At the PBEsol level, the (010) surface of PbHfO3 (P21/m) (5.1-Å-thick slab) shows a γ_surf of 1.0 J/m².

According to PET-OMAD-S (machine-learned potential), In3GaAl3N7 (Cm) has a V/N of 13 A^3/atom.

At the r²SCAN level, Lu substituting for Y in Y2CrAgC (P4/mmm) (1 in 12) shows an energy of substitution of 0.0 eV.

According to MACE-MPA-0 (machine-learned potential), FeAl2Cd4 (C2/m) has a vt (polycrystal) of 1.784 km s⁻¹ and a Debye temperature ΘD from the average sound velocity of 222.9 K.

According to TASK, I_S in GaS (R-3m) (substitution level 1/14) has a calculated widest band gap in the vicinity of the Fermi level of 2.550 eV and a calculated occupied-unoccupied gap of 0.000 eV. When GaS (3-layer polytype, R-3m) is measured, the band gap is 2.55 eV (film, room-temperature photoluminescence).

According to PBEsol, Ta4NbPt (Amm2) has an E_form of -0.2 eV per atom.

At the HSE06 level, a neutral Al-on-Zr antisite in ZrTa2Al4 (I4/mmm) (28-atom cell) shows a N(E) within ~0.4 eV of EF of 0.322 states/eV per atom.

According to r²SCAN, SrPd2Sb (Pmmn) has a calculated energy band gap of 0.0 eV.